First-principles data

Compound & Space group & System & Method & Remark & Result & measured \\
\hline
Ag2I3 & R-3c & at 8 GPa & LDA & - & electronic density of states near the Fermi level (within about 0.2 eV) 0.801 states/eV per atom & - \\
InSc$_{2}$Y$_{3}$N$_{6}$ & P2/m & +0.75% uniaxial strain along [100] & PW91 & - & CBM effective mass 0.26 m0 & - \\
Pb2ZrTiO6 & P4/mmm & - & SevenNet-0 (machine-learned potential) & without LO-TO splitting & maximum zone-center phonon frequency (no LO-TO splitting) 713 cm^-1 & - \\
AuFeOTe & Cmme & -0.75% biaxial strain in the (001) plane & PBE & - & highest spin moment of any atom 3.140 Bohr magnetons; ΔE vs. the undeformed cell 1.122 meV per atom; average in-plane stress (σ$_{xx}$ + σ$_{yy}$)/2 (tensile > 0) -1.340 GPa & - \\
Al$_{2}$Ru & I4/mmm & -1% uniaxial strain along [100] & PBE & - & lattice constant c 8.493 Å; volumetric mass density 6.154 g/cm³; mean nearest-neighbour distance 2.599 Å; shortest Ru nearest-neighbour distance 2.599 Å; d$_{max}$ from Ru to its first coordination shell 3.159 Å; average transverse strain 0.284 % & unstrained Al2Ru (Fddd): density = 6.206 g/cm³ (X-ray) \\
Al$_{10}$WNb & P312 & +1% biaxial strain in the (0001) plane & PBE & doubtful & electronic density of states near the Fermi level (within about 0.4 eV) 0.306 states/eV per atom & - \\
TiCuPbO$_{4}$ & I4mm & - & SevenNet-0 (machine-learned potential) & - & lowest ω$_{opt}$(Γ) (< 0 if imaginary) -177.9 cm^-1 & - \\
TaInSr$_{2}$O$_{6}$ & C2/m & +1% biaxial strain in the (100) plane & PBE & - & calculated bandgap energy 3.7 eV & unstrained TaInSr2O6 (P21/c): band gap = 3.84 eV (powder, diffuse reflectance) \\
TaAuLiCl$_{6}$ & R3 & at 1 GPa & rev-vdW-DF2 & - & electronic density of states near the Fermi level (within about 0.2 eV) 0.632 states/eV per atom & - \\
AuPt$_{3}$ & Pm-3m & - & r2SCAN & - & E$_{f}$ 0.1 eV per atom & - \\
AlFeLa$_{2}$O$_{6}$ & P4/mmm & - & PBE & doubtful: the run may have ended in a false, metastable or unconverged electronic or spin state & E$_{f}$ -2.8 eV per atom & - \\
NbSi$_{4}$C$_{5}$ & P3m1 & - & PET-OMAD-S (machine-learned potential) & - & lowest ω$_{opt}$(Γ) (< 0 if imaginary) 66.92 cm^-1 & - \\
Nb$_{2}$CN & C2/m & - & PET-MAD-S 1.6 (machine-learned potential) & - & volume per atom 11 Å^3/atom & - \\
Ni$_{3}$PdSi$_{4}$ & Pm & +2.25% biaxial strain in the (100) plane & GFN1-xTB (tight binding) & doubtful: it relaxed to a cell whose proportions differ from the given one's by over 8% & volume per atom 15 Å^3/atom & - \\
Ga$_{2}$Er & P6/mmm & +1% biaxial strain in the (10-10) plane & PBEsol & - & net magnetization 0.8 μB/atom & - \\
Ti$_{4}$C$_{3}$N & Pm-3m & +1.6% biaxial strain in the (001) plane & PBEsol & - & volumetric mass density 5.022 g/cm³; mean nearest-neighbour distance 2.121 Å; shortest N nearest-neighbour distance 2.121 Å; d$_{max}$ from N to its first coordination shell 2.170 Å; strain perpendicular to the (001) plane -0.677 % & - \\
half-Heusler BiCuMg & F-43m & +1.5% biaxial strain in the (110) plane & PBEsol & without LO-TO splitting & maximum zone-center phonon frequency (no LO-TO splitting) 195 cm^-1 & - \\
WVS2Te2 & - & nanosheet, on the lattice of WMoS2Te2 & LDA & - & net magnetization 0.0 μB/atom & - \\
strontium zirconate & Imma & - & SevenNet-l3i5 (machine-learned potential) & - & energy relative to the Pnma phase 4.92 meV per atom & - \\
mercuric iodide & - & isolated sheet & r2SCAN & - & ionisation energy 6.5 eV & - \\
FeMnTe$_{2}$ & - & isolated sheet, -2% uniaxial strain in its plane, at right angles to a shortest lattice vector & PBE & - & calculated bandgap energy 0.0 eV & - \\
Fe3SnC & Pm-3m & - & PET-OMat-S (machine-learned potential) & - & E$_{f}$ 0.0 eV per atom & - \\
Ag$_{2}$TiZn & Fm-3m & - & PET-OMAD-S (machine-learned potential) & - & volume per atom 16 Å^3/atom & - \\
CdCu$_{2}$SiO$_{4}$ & P-3m1 & - & PBE & - & electronic density of states near the Fermi level (within about 0.2 eV) 0.371 states/eV per atom; electron spin polarization in an energy window around E$_{F}$ -38.26 %; highest spin moment of any atom 0.154 Bohr magnetons & - \\